DFT results

Compound	Space group	System	Functional	Remark	Result	expt.
InF3	R-3c	-	vdW-DF3-opt2	-	calculated direct band gap 4.12 eV	band gap 8.2 eV
PrScO3	Pnma	on the r2SCAN structure	PBEsol with Hubbard-I f levels	probably, if the other bands' is wider than in PBEsol	calculated electronic band gap 5.50 eV	band gap 4.74 eV
zinc-blende aluminum nitride	-	-	revPBE+D3	-	maximum phonon frequency at Γ with the non-analytical term correction 899 cm-1; LO phonon frequency at Γ 899 cm-1	zone-centre LO phonon 902 cm⁻¹ (zincblende)
LiSrAlF6	P-31c	-	r2SCAN	-	K0 66 GPa	-
red bronze KMo3O9	C2/m	-	revPBE	-	a-axis lattice constant 16.418 angstrom; lattice parameter b 7.694 angstrom; cell parameter along the c axis 6.553 angstrom; β 92.65 degrees	-
K2CuGa3Se6	C2/c	-	PBEsol	-	ΔHf -0.79 eV/atom	-
ZB indium arsenide	-	-	HSE06	-	maximum phonon frequency at Γ with the non-analytical term correction 236 cm-1; LO phonon frequency at Γ 236 cm-1	zone-centre LO phonon 239 cm⁻¹ (300 K)
perovskite gadolinium scandate	-	-	HSE06+D3	-	Gd spin magnetic moment ms 6.86 μB	-
beryllium aluminate	Pnma	-	r2SCAN	-	ΔHf -3.24 eV/atom	formation enthalpy -2301 kJ/mol (298 K, Kubaschewski's thermochemical tables)
beryllium	P63/mmc	-	vdW-DF2	-	K0 124 GPa	bulk modulus 109.9 GPa (hexagonal close-packed (alpha), 300 K, synchrotron x-ray diffraction in diamond anvil cell)
ytterbium telluride	Fm-3m	-	PBE+D3	-	TO(Γ) frequency 126 cm-1	zone-centre TO phonon 98 cm⁻¹ (IR)
bismuth oxyselenide	I4/mmm	-	PBE	-	volume per atom 19.1 Å3/atom	volume 18.49 Å³/atom (diffraction)
RhSi	P21/c	-	HSE06	-	lattice parameter b 4.543 angstrom; cell parameter along the c axis 5.531 angstrom; β 115.64 degrees	a = 4.589, b = 4.573, c = 5.524 Å (powder, on the paper's own axes)
pyrite-type silicon diphosphide	-	-	vdW-DF2	-	ΔHf 0.08 eV/atom	-
CeCoIn5	P4/mmm	-	revTPSS	-	elastic tensor component C33 148 GPa; elastic tensor component C44 46.5 GPa; elastic tensor component C66 52.8 GPa	-
LuIr2	Fd-3m	-	HSE06+D3	-	volume per atom 16.7 Å3/atom	volume 17.30 Å³/atom (diffraction)
K2AgVS4	Fddd	-	revPBE+D3	-	ΔHf -0.93 eV/atom	-
YAu2	I4/mmm	-	r2SCAN+D4	-	volume per atom 20.6 Å3/atom	-
rock-salt silver bromide	Fm-3m	-	MS2	-	aggregate shear modulus 8.89 GPa; polycrystalline Young's modulus E 25.0 GPa; isotropic Poisson ratio ν 0.407; elastic tensor component C11 64.1 GPa; elastic tensor component C12 34.8 GPa; elastic tensor component C13 34.8 GPa	shear modulus 8.8 GPa, Young's modulus 24.7 GPa, Poisson's ratio 0.399 (rock salt, single crystal, 300 K, Hill average of measured single-crystal constants, ultrasonic pulse), C11 56.3 GPa (rock-salt, single crystal, 300 K), C12 33 GPa (single crystal, 293 K, ultrasonic)
Ni3P	I-4	-	PBE	-	ΔHf -0.45 eV/atom	formation enthalpy -220 kJ/mol
CZTS	I-4	-	optB86b-vdW	-	calculated electronic band gap 0.09 eV	-
rock-salt calcium oxide	Fm-3m	-	revTPSS	-	aggregate shear modulus 78.7 GPa; polycrystalline Young's modulus E 191 GPa; isotropic Poisson ratio ν 0.212; elastic tensor component C11 221 GPa; elastic tensor component C12 55.0 GPa; elastic tensor component C13 55.0 GPa	shear modulus 76.1 GPa (polycrystal, 298 K), Young's modulus 200 GPa (ceramic), Poisson's ratio 0.21 (lime), C11 226.2 GPa (298 K, quoted from Dragoo and Spain), C12 59 GPa (NaCl type, single crystal, 298 K, adiabatic)
Bi4Si3O12	I-43d	-	PBE0	-	aggregate shear modulus 54.2 GPa; polycrystalline Young's modulus E 123 GPa; isotropic Poisson ratio ν 0.139; elastic tensor component C11 131 GPa; elastic tensor component C12 19.8 GPa; elastic tensor component C13 19.8 GPa	-
YGa	Cmcm	-	PBE	-	ΔHf -0.67 eV/atom	formation enthalpy -140 kJ/mol (powder, high-temperature direct synthesis calorimetry)